Calculated properties

Q: What does r²SCAN+rVV10 give for BaCs$_2$I$_6$Sr in P2$_1$/c, #14?
A: The V/N is 48.5 Å3/atom.

Task: estimate the LDA result for LiNdPb$_6$ in Fm$\bar{3}$m, #225.
Answer: V/N 27.1 Å3/atom

In the lab, Cs2F6Si (Fm-3m) shows a volume of 19.52 Å³/atom (diffraction).
Task: estimate the r²SCAN+rVV10 result for Cs$_2$F$_6$Si in Fm$\bar{3}$m, #225.
Answer: V/N 18.7 Å3/atom

Q: What does r²SCAN+U give for O$_{11}$Si$_2$V$_4$ in P1, #1?
A: The V/N is 10.3 Å3/atom.

Q: What does r2SCAN give for Be$_2$Zr in Imma, #74?
A: The V/N is 13.7 Å3/atom.

In the lab, STi (R-3m) shows a volume of 14.86 Å³/atom (diffraction).
Q: What does r2SCAN give for STi in P$\bar{6}$m2, #187?
A: The V/N is 14.8 Å3/atom.

Q: What does r2SCAN give for Cu2ZnTcO6 in P-1?
A: The V/N is 13.6 Å3/atom.

Task: estimate the r2SCAN result for AsCuN$_2$U$_2$ in P6$_3$/mmc, #194.
Answer: V/N 16.9 Å3/atom

Q: What does PBE give for B$_5$Ir$_4$ in C2/m, #12?
A: The V/N is 10.6 Å3/atom.

Q: What does r2SCAN give for Cs$_2$Fe$_2$O$_3$Se in R$\bar{3}$c, #167?
A: The V/N is 22.8 Å3/atom.

Q: What does r²SCAN+rVV10 give for Mg3Ge2O5(OH)4 in P31m?
A: The V/N is 10.4 Å3/atom.

As measured, Gd2OS2 (P21/c) has a volume of 19.89 Å³/atom (293 K, diffraction).
Q: What does r2SCAN give for Gd$_2$OS$_2$ in P2$_1$/c, #14?
A: The V/N is 20.0 Å3/atom.

Task: estimate the r²SCAN+U result for K8Ni2Mo3O16 in P1.
Answer: V/N 19.2 Å3/atom

Task: estimate the PBE result for La$_2$MnO$_6$Rh in P2$_1$/c, #14.
Answer: V/N 12.4 Å3/atom

Q: What does r²SCAN+rVV10 give for Nd$_4$O$_9$ in C2/m, #12?
A: The V/N is 14.7 Å3/atom.

Experimentally, FIPb (P4/nmm) has a volume of 26.33 Å³/atom (293 K, diffraction).
Q: What does r2SCAN give for FIPb in Pnma, #62?
A: The V/N is 27.9 Å3/atom.

Q: What does r²SCAN+U give for Mn$_7$O$_{44}$Re$_8$Sr$_{10}$ in R$\bar{3}$, #148?
A: The V/N is 13.5 Å3/atom.

Task: estimate the PBE result for GeNiP$_2$ in Immm, #71.
Answer: V/N 16.0 Å3/atom

When AgKSe (P4/nmm) is measured, the volume is 25.84 Å³/atom (diffraction).
Q: What does PBE give for AgKSe in Cmcm, #63?
A: The V/N is 39.9 Å3/atom.

Task: estimate the r²SCAN+U result for Cr$_2$F$_6$Rb in P2/m, #10.
Answer: V/N 14.4 Å3/atom

Q: What does r2SCAN give for AsCs$_2$Fe$_2$P in P4mm, #99?
A: The V/N is 34.8 Å3/atom.

Measurements on NbPt3 (P21/m) find a volume of 15.35 Å³/atom (diffraction).
Q: What does r2SCAN give for NbPt3 in Pmmn?
A: The V/N is 15.6 Å3/atom.

Task: estimate the r2SCAN result for AgF$_6$K$_2$Rh in R3, #146.
Answer: V/N 16.1 Å3/atom

Experimentally, Na3BN2 (P21/c) has a volume of 13.87 Å³/atom (diffraction).
Q: What does PBE give for Na3BN2 in P42/mnm?
A: The V/N is 14.2 Å3/atom.

Q: What does r2SCAN give for AsNiZr in Pnma, #62?
A: The V/N is 15.3 Å3/atom.

Task: estimate the r²SCAN+U result for Sr2NiRhO6 in P21/c.
Answer: V/N 12.0 Å3/atom

Q: What does r²SCANh give for Ba2Sr2Nb2O9 in P63/m?
A: The V/N is 16.2 Å3/atom.

Q: What does r2SCAN give for AlBr$_7$Pb$_2$ in P1, #1?
A: The V/N is 37.4 Å3/atom.

In the lab, SeO2 (P42/mbc) shows a volume of 14.75 Å³/atom (286 K, diffraction).
Task: estimate the r²SCAN+rVV10 result for SeO2 in Pm.
Answer: V/N 15.5 Å3/atom

Experimentally, FLi (Fm-3m) has a volume of 8.17 Å³/atom (diffraction).
Task: estimate the r²SCAN+U result for zincblende FLi.
Answer: V/N 9.9 Å3/atom

Task: estimate the r²SCAN+rVV10 result for Cl$_6$Cu$_2$Mn in Pnnm, #58.
Answer: V/N 20.8 Å3/atom

Experimentally, K2CuTaSe4 (Fddd) has a volume of 28.92 Å³/atom (293 K, diffraction).
Task: estimate the r²SCANh result for K2CuTaSe4 in Fddd.
Answer: V/N 29.6 Å3/atom